DFT results

orthorhombic caesium lead bromide (space group Pnma, #62) by r²SCAN+rVV10 → heat of formation -1.48 eV/atom
Fe3GeN (space group I4/mcm), no spin by r²SCAN → bulk modulus 273 GPa
orthorhombic CsMgAlF6 (space group Imma, #74) by HSE → theoretical smallest valence-to-conduction band separation at the same k-point 9.50 eV
PbSO3 (space group P21/m) by r²SCAN → mass density 6.47 g/cm3, E_hull (compound itself excluded from the hull) 100 meV atom⁻¹, cohesive energy E_c 4.25 eV/atom [expt.: density = 6.4 g/cm³ (scotlandite, monoclinic, calculated from X-ray cell)]
orthorhombic LuHf2TaO8 (space group Cmc2_1, #36) by r²SCAN → E_hull (compound itself excluded from the hull) 38 meV atom⁻¹
trigonal Na5Ti2Cl12 (space group P-3, #147) by r²SCAN+rVV10 → volume per atom 24.4 A^3/atom
monoclinic Bi2O3 (bismuth sesquioxide) (space group Cm, #8) by optB86b-vdW → heat of formation -1.20 eV/atom [expt.: Bi2O3 (P21/c): formation enthalpy = -577 kJ/mol (298 K)]
Co2Ga5Ge (space group C2/m) by r²SCAN → magnetization M 0.04 μ_B/atom
monoclinic InHf2NbO8 (space group P2, #3) by r²SCANh → volume per atom 12.1 A^3/atom
rhombohedral Cu3TeS3Cl (space group R3m, #160) by r²SCAN → mass density 4.67 g/cm3, E_hull (compound itself excluded from the hull) 23 meV atom⁻¹, cohesive energy E_c 3.32 eV/atom
Gd6MgZnAl2 (space group Cmm2) by GGA-PBE → magnetization M 4.77 μ_B/atom
tetragonal RbKFe2F6 (space group I422, #97), transition: Néel by r²SCAN+U fit to orders, Monte Carlo → Néel temperature from energy mapping 94 K
monoclinic FeReF7 (space group Cm, #8) by r²SCAN+U → heat of formation -2.35 eV/atom
orthorhombic Na4HgPdF8 (space group Cmmm, #65) by r²SCAN → heat of formation -2.30 eV/atom
cubic AcRhTe (space group F-43m, #216) by r²SCAN → magnetization M 0.00 μ_B/atom
cubic CrAcO3 (space group Pm-3m, #221) by r²SCAN+U → mass density 8.88 g/cm3, E_hull (compound itself excluded from the hull) -164 meV atom⁻¹
rhombohedral ZrVF6 (space group R-3, #148) by r²SCAN+rVV10 → mass density 3.77 g/cm3, E_hull (compound itself excluded from the hull) 25 meV atom⁻¹, cohesive energy E_c 5.70 eV/atom
orthorhombic BiSn2S2Br3 (space group Cmcm, #63) by r²SCAN+rVV10 → volume per atom 27.7 A^3/atom
orthorhombic AgTe3I (space group Pmna, #53) by r²SCAN+rVV10 → volume per atom 34.1 A^3/atom [expt.: volume = 33.55 Å³/atom (diffraction)]
monoclinic In2PS (space group P2/m, #10) by HSE → theoretical smallest valence-to-conduction band separation at the same k-point 1.42 eV
orthorhombic YMgCo2 (space group Pmma, #51) by r²SCAN → magnetization M 0.80 μ_B/atom
tetragonal ThZrC2 (space group I4_1/amd, #141), NM calculation by r²SCAN → G 87 GPa, Young's modulus 223 GPa
BeMnSiO4 (space group I-4), double counting: following, kelvin: 600 by PBEsol+DMFT at 600 K → magnetic-ion character at the poorer band edge in DMFT, set to 0 if gapless or if a wide band determines the gap 0.0 %, mean long-time local moment on manganese in dynamical mean-field theory 4.9 μ_B
BaZnSb2 (space group I4/mmm) by GGA-PBE → heat of formation -0.62 eV/atom
orthorhombic LaYNiO4 (space group Cmc2_1, #36) by r²SCAN → heat of formation -2.96 eV/atom
cubic TiTaV4 (space group F-43m, #216) by GGA-PBE → heat of formation -0.01 eV/atom
tetragonal Ni6AlSi (space group P4/mmm, #123) by r²SCAN → magnetization M 0.15 μ_B/atom
orthorhombic Rb2Hg3F9 (space group Cmmm, #65) by r²SCAN → volume per atom 18.9 A^3/atom
monoclinic SrNi2O4Br (space group P2_1/m, #11) by r²SCAN → mass density 4.52 g/cm3, E_hull (compound itself excluded from the hull) -18 meV atom⁻¹, cohesive energy E_c 4.57 eV/atom
monoclinic Mo7O(P2O7)6 (space group Cm, #8) by r²SCAN (remark: the magnetic order is undecided) → magnetization M 0.07 μ_B/atom
orthorhombic BiTeI (bismuth tellurium iodide) (space group Pnma, #62) by HSE → theoretical E_gap 1.72 eV [expt.: BiTeI (P3m1): optical gap = 0.45 eV (295 K, indirect edge, includes participating phonon energy, absorption edge)]
hexagonal Ca3Y2Ni2 (space group P-6m2, #187) by r²SCAN → largest local moment 0.34 μ_B, J_s 0.00 T, Fermi-level spin polarization magnitude 9 %, energy change from FM to the most stable non-FM ordering -10 meV per magnetic atom